Simulation summary

- Mg2Au4Al3 (space group Cmce, No. 64): r²SCAN average volume per atom 17.9 Å3/atom
- LaNi2Cu2 (space group I4/mmm, No. 139): r²SCAN average volume per atom 15.9 Å3/atom
- NbPt4Be3 (space group P4/mmm): r²SCAN average volume per atom 12.5 Å3/atom
- Sr3Ga2O5Cl2 (space group P212121): r²SCAN average volume per atom 18.3 Å3/atom; vs observed: Sr3Ga2O5Cl2 (P21): volume 18.25 Å³/atom (diffraction)
- SrRhPF (space group P4/nmm, No. 129): r²SCAN average volume per atom 17.5 Å3/atom
- Li2FeV(PO4)2(OH)2 (space group P-1, No. 2): r²SCAN+U average volume per atom 9.8 Å3/atom
- MgCoSi (space group Pnma, No. 62): r²SCAN average volume per atom 13.7 Å3/atom
- Nb3Pt2N (space group P4_132, No. 213): r²SCAN average volume per atom 14.5 Å3/atom
- SnTaNbO6 (space group P-31c, No. 163): r²SCAN average volume per atom 14.0 Å3/atom
- La2Pd3CuGa4 (space group P-4m2, No. 115): r²SCAN average volume per atom 19.4 Å3/atom
- Ba4AgAuI2 (space group P2/m, No. 10): r²SCAN+rVV10 average volume per atom 41.4 Å3/atom
- Pu2ClF4 (space group R-3m, No. 166): r²SCAN+U average volume per atom 16.6 Å3/atom
- Rb3Cr2US6 (space group C2/m): r²SCAN average volume per atom 24.0 Å3/atom
- Rb4VS4 (space group P42/nmc): r²SCAN+rVV10 average volume per atom 31.8 Å3/atom
- Cu2V3W(PO4)6 (space group P1): r²SCAN+U average volume per atom 12.5 Å3/atom
- NiRh3Ga4 (space group Fmmm): r²SCAN average volume per atom 13.2 Å3/atom
- Ti3Ga (space group Pm-3n, No. 223): r²SCAN average volume per atom 16.2 Å3/atom; vs observed: Ti3Ga (P63/mmc): volume 16.54 Å³/atom (diffraction)
- VCoNi (space group Cmcm, No. 63): r²SCAN average volume per atom 11.3 Å3/atom
- LaPtAgAl5 (space group Imm2, No. 44): r²SCAN average volume per atom 19.0 Å3/atom
- Cu2Au2Se7 (space group P-1, No. 2): r²SCAN+rVV10 average volume per atom 25.3 Å3/atom
- MgCoGa (space group Pmmm, No. 47): r²SCAN average volume per atom 16.4 Å3/atom
- Ra2EuSbO6 (space group Fm-3m, No. 225): r²SCAN average volume per atom 15.9 Å3/atom
- Sc4IrPd2 (space group R-3m, No. 166): r²SCAN average volume per atom 19.4 Å3/atom
- indium orthoniobate (space group Cmmm, No. 65): r²SCAN average volume per atom 12.4 Å3/atom; vs observed: InNbO4 (P2/c): volume 11.96 Å³/atom (diffraction)